[rSCAN] ordered Si0.5Ge0.5 [P63/mmc]: computed band-gap energy = 0.00 eV [lab value: Si0.5Ge0.5 (alloy, amorphous): optical gap = 1.45 eV (film, hydrogenated a-Si,Ge:H, about 50 at.% Ge, glow discharge, Tauc plot)]
[r2SCAN meta-GGA] GaN [R-3m]: V/N = 12.0 Å3/atom [lab value: GaN (P63mc): volume = 11.52 Å³/atom (diffraction)]
[PET-MAD-S 1.6 (machine-learned potential)] Mg2ZnO3 [P-3m1], +1% equibiaxial strain in (11-20), other strain components zero: E(ε) − E(0) = 2.403 meV/atom, average of the two in-plane principal stresses (tension taken as positive) = 3.938 GPa
[DFT (PBEsol)] WMoO6 [P21], +2% uniaxial strain along [100]: computed band-gap energy = 1.20 eV
[PET-OMat-S (machine-learned potential)] ordered In0.25Ga0.75As0.5Sb0.5 [Pm], -2% isotropic strain within the (001) plane: V/N = 27.7 Å3/atom
[DFT (PBEsol)] Ru7Rh3 [P3m1]: a = 2.692 Å, c lattice constant = 21.32 Å, density = 12.61 g/cc, mean nearest-neighbour (NN) spacing = 2.617 Å
[DFT (PBE)] HfSnSi2O8 [P2], +1% isotropic strain within the (010) plane (remark: doubtful): hole eff. mass (directional harmonic avg.) = 2.732 mₑ
[PET-MAD-S 1.6 (machine-learned potential)] LiCrRu2 [Fm-3m]: frequency of the lowest Γ-point optical mode (negative values denote imaginary frequencies) = 154.1 cm⁻¹
[DFT (PBE)] HfNb [Pm-3m] (remark: doubtful: it includes the strain energy of another functional's geometry): total-energy difference E − E_C2/m = -52.13 meV/atom
[PW91] LuTaO4 [P21] (remark: without LO-TO splitting): ω_max(Γ) = 774 cm⁻¹
[PBE+D3(BJ)] ordered AgAsS1.5Te1.5 [Cm] (remark: doubtful: it includes the strain energy of another functional's geometry): enthalpy of formation = -0.01 eV atom⁻¹
[DFT (PBE)] ordered Hf0.75Zr0.25SeTe, nanosheet, +3% equibiaxial in-plane strain (remark: doubtful): valence band maximum below the vacuum level = 4.91 eV
[BLYP] CaZnO2 [P3m1]: stiffness matrix element C33 = 118.1 GPa, stiffness matrix element C44 = 22.55 GPa, polycrystalline Poisson's ratio ν (Hill average) = 0.367, longitudinal acoustic velocity (polycrystalline average) = 5.663 km/s, speed of sound (shear waves, polycrystal) = 2.598 km/s, θD^el = 349.6 K
[DFT (PBE)] TaAl [P4/mmm], +2% [001] uniaxial strain: E(ε) − E(0) = 3.701 meV/atom, uniaxial normal stress (compression negative) = 3.706 GPa
[DFT (PBE)] BaTaO3 [Pm-3m]: longitudinal acoustic velocity (polycrystalline average) = 5.925 km/s, speed of sound (shear waves, polycrystal) = 3.326 km/s, θD^el = 457.9 K
[PET-OMat-S (machine-learned potential)] PtCoGeSi [Pmn21]: enthalpy of formation = -0.44 eV atom⁻¹